Calculated properties

ScCo3C [Pm-3m]
functional: DFT-r2SCAN
B_0: 174 GPa

rhombohedral NiF3 [R-3c]
functional: DFT-r2SCAN
ρ_calc: 4.51 g/cm3
energy relative to competing phases: 10 meV atom⁻¹
cohesive energy per atom: 3.76 eV atom⁻¹
total DOS at the Fermi energy: 0.15 per eV per atom

LaGdC4 [Cmmm]
functional: DFT-r2SCAN
formation energy: -0.28 eV atom⁻¹

AgHgSCl [Pbam]
functional: DFT-HSE06
calculated E_g^dir: 2.30 eV

IrS2 [Pnnm]
functional: DFT-r2SCAN
atomic volume: 16.7 Å³/atom
measured: IrS2 (Pnma): volume 16.54 Å³/atom (diffraction)

AgSc2S3Cl [P3m1]
functional: DFT-HSE06
calculated E_gap: 0.51 eV

chalcopyrite LiAlTe2
functional: r²SCAN+rVV10
atomic volume: 29.8 Å³/atom

Li3Ni2RuO6 [C2/m], double counting: following, kelvin: 600
functional: PBEsol+DMFT at 600 K
proportion of states on the magnetic ions at that gap's poorer edge: 53 %

RhSCl [P-3m1]
functional: r²SCAN+rVV10
ρ_calc: 5.06 g/cm3
energy relative to competing phases: -21 meV atom⁻¹
cohesive energy per atom: 4.20 eV atom⁻¹

BaAuTeF [P4/nmm]
functional: r²SCAN+rVV10
ρ_calc: 8.37 g/cm3
cohesive energy per atom: 4.45 eV atom⁻¹

CsCrICl2 [P42/mcm]
functional: r²SCAN+U
magnetic moment per atom: 0.00 Bohr magnetons per atom

MnFeGaS4 [I-4]
functional: DFT-r2SCAN
magnetic moment per atom: 0.00 Bohr magnetons per atom

Zr6Fe14Co8Zn [F-43m]
functional: DFT-r2SCAN
maximum local magnetic moment: 2.82 Bohr magnetons
volume magnetization μ_0M: 1.28 T
Fermi-level spin polarization magnitude: 34 %
energy of the lowest non-ferromagnetic order relative to the ferromagnetic state: 175 meV per magnetic atom

Ta3WB3C [Cmcm]
functional: DFT-PBE
ρ_calc: 14.41 g/cm3
energy relative to competing phases: -9 meV atom⁻¹
cohesive energy per atom: 8.09 eV atom⁻¹
total DOS at the Fermi energy: 0.19 per eV per atom

Cs2LaInI6 [Fm-3m]
functional: HSEsol
formation energy: -1.43 eV atom⁻¹

Sr2CuAlO4 [P4/mmm]
functional: DFT-r2SCAN
formation energy: -2.66 eV atom⁻¹

Sc2CoNi3Si4 [P-4m2]
functional: DFT-r2SCAN
magnetic moment per atom: 0.12 Bohr magnetons per atom

MnFeO(PO4) [C2/c]
functional: DFT-r2SCAN
formation energy: -2.11 eV atom⁻¹

Mg4Pt3H6 [Im-3m]
functional: DFT-r2SCAN
atomic volume: 10.6 Å³/atom

Li4Cr3Mo5O16 [Cm]
functional: r²SCAN+U
calculated E_g^dir: 0.79 eV

MgZr3Cu4 [R-3m]
functional: DFT-PBE
magnetic moment per atom: 0.00 Bohr magnetons per atom

ThAuSi [P-6m2]
functional: DFT-r2SCAN
formation energy: -0.84 eV atom⁻¹

NpCoC2 [Amm2]
functional: DFT-r2SCAN
atomic volume: 12.4 Å³/atom

Na3Y3Te2Se4 [R3m]
functional: DFT-r2SCAN
formation energy: -1.84 eV atom⁻¹